DFT results

- CsSnCl2Br (space group #123), +3% isotropic strain within the (001) plane: DFT (r2SCAN) elastic strain energy 11.00 meV atom⁻¹, average in-plane normal stress (+ tensile, − compressive) 1.600 GPa
- ScVGaAs (space group #31): PET-MAD-S 1.6 (machine-learned potential) atomic volume 16.4 Å3/atom
- GaAlAsSb (space group #160): DFT (PBEsol) electron effective mass m* 0.08 mₑ
- WSSe (space group #187), -3% (0001) biaxial strain, out-of-plane dimension fixed: vdW-DF-cx elastic strain energy 31.60 meV atom⁻¹, average in-plane normal stress (+ tensile, − compressive) -9.531 GPa
- PbHfO3 (space group #221), same cell size and shape as PbTiO3: DFT (PBE) (remark: without LO-TO splitting) highest optical phonon frequency at Γ 758 cm-1
- NiFe (space group #187), -2.4% axial strain in the [1-100] direction: DFT (PBE) electronic density of states near the Fermi level (within about 0.2 eV) 0.904 states/eV per atom, average band velocity magnitude at EF 3.243 10⁵ m/s, spin polarization around the Fermi energy -55.74 %, maximum local spin moment 2.483 μB, elastic strain energy 3.919 meV atom⁻¹, uniaxial normal stress (compression negative) -4.116 GPa; vs measured: unstrained Fe0.5Ni0.5 (alloy, Fm-3m): ordered moment = 2.54 μB (single crystal, for Fe, 300 K, disordered, neutron scattering)
- LiInSe2 (space group #33): DFT (PBEsol) (remark: without LO-TO splitting) highest optical phonon frequency at Γ 352 cm-1
- Nb3Ge (space group #221): PET-OMAD-S (machine-learned potential) atomic volume 16.7 Å3/atom; vs measured: Nb3Ge (Pm-3n): volume = 17.25 Å³/atom (diffraction)
- Ba3Hf2SnO9 (space group #123): hybrid DFT (HSE06) theoretical band gap Eg 3.77 eV
- Na2ZrWS4 (space group P-6m2), +1.5% biaxial strain in the (11-20) plane, other dimensions held: DFT (PBE) electronic density of states near the Fermi level (within about 0.2 eV) 0.700 states/eV per atom, elastic strain energy 2.931 meV atom⁻¹, average in-plane normal stress (+ tensile, − compressive) 1.914 GPa
- Cs6OCl4 (space group #167), +2% isotropic strain within the (0001) plane: PW91 theoretical band gap Eg 2.01 eV
- Y3TaO7 (space group C2221), +1.5% biaxial strain in the (001) plane: DFT (PBEsol) lattice constant a 7.578 angstrom, unit cell dimension b 10.60 angstrom, c lattice constant 7.323 angstrom, density 6.323 g/cm3, mean nearest-neighbour distance 2.099 angstrom, shortest Ta–neighbor distance in the first coordination shell 1.928 angstrom; vs measured: Y3TaO7 (C2221): a = 7.424, b = 10.476, c = 7.452 Å (diffraction, on the paper's own axes)
- hexagonal-diamond Ge (space group P63/mmc), at 1.5 GPa: GFN1-xTB (tight binding) atomic volume 23.9 Å3/atom; vs measured: Ge (Fd-3m) at ambient pressure: volume = 22.63 Å³/atom (diffraction)
- KEuAg2As2 (space group #164): PET-OMat-S (machine-learned potential) (remark: without LO-TO splitting) highest optical phonon frequency at Γ 174 cm-1
- ZnSiO3 (space group #12), +2% axial strain in the [010] direction: DFT (r2SCAN) atomic volume 9.6 Å3/atom; vs measured: unstrained ZnSiO3 (C2/c): volume = 11.05 Å³/atom (diffraction)
- Al2NP (space group #156), +2% isotropic strain within the (0001) plane: DFT (LDA) atomic volume 15.1 Å3/atom